First-principles data

Q: What does r²SCAN give for xenotime-type lutetium arsenate (under 6 GPa pressure) (remark: without LO-TO splitting)?
A: The top zone-centre optical mode is 931 cm^-1.
Measurements on LuAsO4 (I41/amd) at ambient pressure find a highest zone-centre phonon of 905 cm⁻¹ (polarised Raman).

Task: estimate the PET-MAD-S 1.6 (machine-learned potential) result for silver thiophosphate (P-43m, no. 215) (ε_biax = +1.5% in the (111) plane) (remark: without LO-TO splitting).
Answer: top zone-centre optical mode 468 cm^-1

Task: estimate the r²SCAN result for Fe4HfSi3 (P4/mmm, no. 123) (-3% (001) biaxial strain, out-of-plane dimension fixed) (remark: without LO-TO splitting).
Answer: top zone-centre optical mode 481 cm^-1

Task: estimate the r²SCAN result for silver gallium selenide (P-4m2, no. 115) (+1.6% uniaxial deformation along [110]) (remark: without LO-TO splitting).
Answer: top zone-centre optical mode 266 cm^-1
Measurements on unstrained AgGaSe2 (I-42d) find a highest zone-centre phonon of 252.1 cm⁻¹ (polarised infrared spectroscopy).

Q: What does r²SCAN give for ordered InAs0.75Sb0.25 (R3m, no. 160) (ε_biax = -1% in the (0001) plane) (remark: without LO-TO splitting)?
A: The top zone-centre optical mode is 222 cm^-1.

Q: What does LDA give for Nb2AuC (R-3m, no. 166) (remark: without LO-TO splitting)?
A: The top zone-centre optical mode is 687 cm^-1.

Task: estimate the PET-OMAD-S (machine-learned potential) result for NbWVC3 (Cm, no. 8) (remark: without LO-TO splitting).
Answer: top zone-centre optical mode 693 cm^-1

Task: estimate the r²SCAN result for BeCd2O3 (Imm2, no. 44) (-2.4% (001) biaxial strain, out-of-plane dimension fixed) (remark: without LO-TO splitting).
Answer: top zone-centre optical mode 812 cm^-1

Q: What does PET-OMAD-S (machine-learned potential) give for PdTe5 (P2/m, no. 10) (strained +5.4% in shear between [100] and [010]) (remark: without LO-TO splitting)?
A: The top zone-centre optical mode is 164 cm^-1.

Task: estimate the MACE-MPA-0 (machine-learned potential) result for Pb2GeSe2Te (P3m1, no. 156) (at the lattice parameters of Pb2SnSe2Te) (remark: without LO-TO splitting).
Answer: top zone-centre optical mode 169 cm^-1

Task: estimate the CHGNet 0.3.0+D3(BJ) (machine-learned potential) result for Cs2SeI4 (I4/mmm, no. 139) (ε_biax = -1.2% in the (001) plane) (remark: without LO-TO splitting).
Answer: top zone-centre optical mode 133 cm^-1

Q: What does GGA-PBEsol give for CdZn5Se6 (P3m1, no. 156) (remark: without LO-TO splitting)?
A: The top zone-centre optical mode is 240 cm^-1.